Calculated properties

Task: estimate the MACE-MPA-0 (machine-learned potential) result for Cu3Ag7 (C2/m).
Answer: K0 91 GPa

Q: What does PBEsol give for Cs2MgSnTe4 (I-42m)?
A: The static dielectric constant ε0 is 9.

Q: What does HSE06 give for Re2PtSe2Te4 (P-6m2)?
A: The density of states within about 0.2 eV of the Fermi energy is 0.335 states/eV per atom, the spin polarisation of the electronic states near the Fermi level is 46.60 % and the maximum site-projected spin moment is 1.129 μ_B.

Q: What does r2SCAN give for Pb3Sn3S4Se2 (P3m1) (remark: doubtful: the gap is so narrow that the bands may be inverted)?
A: The hole conductivity effective mass (directional harmonic mean) is 0.171 m0.

Q: What does LDA give for Sn8Ge7Si (P3m1)?
A: The calculated Eg is 0.0 eV.

Q: What does MACE-MPA-0 (machine-learned potential) give for Al4GaAs5 (I-4m2)?
A: The mean atomic volume is 23 Å^3/atom.

Q: What does PBEsol give for FeMn2Nb (P4/mmm)?
A: The formation enthalpy is 0.1 eV atom⁻¹.

Q: What does SevenNet-l3i5 (machine-learned potential) give for AuCuCe2O2S2 (P21/m)?
A: The formation enthalpy is -1.9 eV atom⁻¹.

Task: estimate the PET-OMat-S+D3(BJ) (machine-learned potential) result for V2CuScO7 (C2).
Answer: softest optical mode frequency at q = 0 (negative if unstable) 62.90 cm^-1

Task: estimate the HSE06+D3 result for Zr2TiSn2Se10 (P3m1) (-1.6% uniaxial strain along [1-100]).
Answer: mean atomic volume 25 Å^3/atom

Q: What does rVV10 give for Bi2GaSbTe6 (Pm) (Pm order with 50% unlike pairs)?
A: The mean atomic volume is 34 Å^3/atom.

Task: estimate the HSE06+BSE result for KBe2F5 (C2) (-0.5% uniaxial strain along [001]).
Answer: Eb (lowest direct exciton) 2.084 eV, lowest optically allowed excitonic transition energy 7.417 eV and BSE refractive index at 589 nm 1.379

Q: What does r2SCAN give for AlTiO3 (R-3) (+0.5% (0001) biaxial strain)?
A: The a is 4.922 Å, the c is 13.72 Å, the ρ is 4.251 g/cc, the mean nearest-neighbour distance is 1.891 Å, the min. Al–1NN distance is 1.859 Å and the distance from Al to its farthest first-shell neighbor is 1.981 Å.

Q: What does r2SCAN give for Bi2ThLi2 (P-3m1) (at 3 GPa)?
A: The mean atomic volume is 27 Å^3/atom.

Q: What does r2SCAN+D3(BJ) give for Sb8SeS5Te6 (Pm)?
A: The formation enthalpy is -0.2 eV atom⁻¹.

Task: estimate the LDA result for Ni2P (I4/mcm).
Answer: mean atomic volume 11 Å^3/atom
Experiment gives Ni2P (P-62m) a volume of 11.17 Å³/atom (diffraction).

Q: What does PBEsol give for PbBaSeTe (R3m)?
A: The hole conductivity effective mass (directional harmonic mean) is 0.429 m0.

Q: What does vdW-DF give for Ba2Zn3 (R-3m) (remark: doubtful: it includes the strain energy of another functional's geometry)?
A: The formation enthalpy is -0.2 eV atom⁻¹.

Q: What does HSE06 give for CdPbSTe (R3m) (at 0.5 GPa)?
A: The calculated minimum direct band gap is 1.194 eV.

Q: What does HSE06 give for D019 Co3W (P63/mmc) (+1.6% (10-10) biaxial strain)?
A: The density of states within about 0.2 eV of the Fermi energy is 0.407 states/eV per atom, the spin polarisation of the electronic states near the Fermi level is 57.64 % and the maximum site-projected spin moment is 1.498 μ_B.

Task: estimate the r2SCAN+D4 result for C18H16O4S2 (P21/c) (at 2 GPa).
Answer: electron effective mass m* 7.47 m0

Q: What does r2SCAN give for In2Al4As5P (P3m1)?
A: The ρ is 4.251 g/cc, the mean nearest-neighbour distance is 2.479 Å, the a is 4.074 Å, the c is 20.19 Å and the mean In-site bond distance (CN = 4) is 2.579 Å.

Task: estimate the MACE-MPA-0 (machine-learned potential) result for Hg5S4Te (I-4).
Answer: elastic stiffness c44 20.42 GPa, Hill-averaged Poisson ratio 0.351, polycrystalline longitudinal sound velocity 2.875 km s⁻¹, aggregate shear-wave velocity VS 1.377 km s⁻¹ and θD^el 150.0 K

Task: estimate the HSE06 result for Sc2ZnGeO5 (P3m1).
Answer: photon energy at which the absorption coefficient reaches 10 μm⁻¹ 3.651 eV, reflectance at 589 nm 16.69 %, refractive index n (λ = 589 nm) 2.381, Im(ñ) at 589 nm 0.000, refractive index n (λ = 193 nm) 2.633 and Im(ñ) at 193 nm 1.159

Task: estimate the HSEsol+SOC result for Zn4MgS3Se2 (Imm2).
Answer: calculated Eg 2.7 eV

Q: What does optB88-vdW give for NiPdFeCo (P2/m)?
A: The density of states within about 0.2 eV of the Fermi energy is 0.861 states/eV per atom, the mean Fermi speed is 3.068 10⁵ m/s, the spin polarisation of the electronic states near the Fermi level is -67.96 % and the maximum site-projected spin moment is 2.753 μ_B.

Task: estimate the r2SCAN result for AlTi5 (P-62m).
Answer: mean atomic volume 17 Å^3/atom

Q: What does rVV10 give for C7H6N4Se3 (P-1)?
A: The K0 is 12 GPa.

Q: What does r2SCAN give for L12 FePt3 (Pm-3m) (remark: not the ground state)?
A: The mean atomic volume is 15 Å^3/atom.
In experiments on it, the volume is 14.42 Å³/atom (diffraction).

Task: estimate the PET-OMat-S (machine-learned potential) result for In2SSe2 (Immm).
Answer: mean atomic volume 26 Å^3/atom

Task: estimate the PBEsol result for Gd2S3-type Y2O3 (Pnma) (+0.8% biaxial strain in the (001) plane).
Answer: mean atomic volume 13 Å^3/atom
In experiments on unstrained Y2O3 (Ia-3), the volume is 14.87 Å³/atom (diffraction).

Task: estimate the optB86b-vdW result for AlBNAs (P3m1).
Answer: calculated Eg 0.0 eV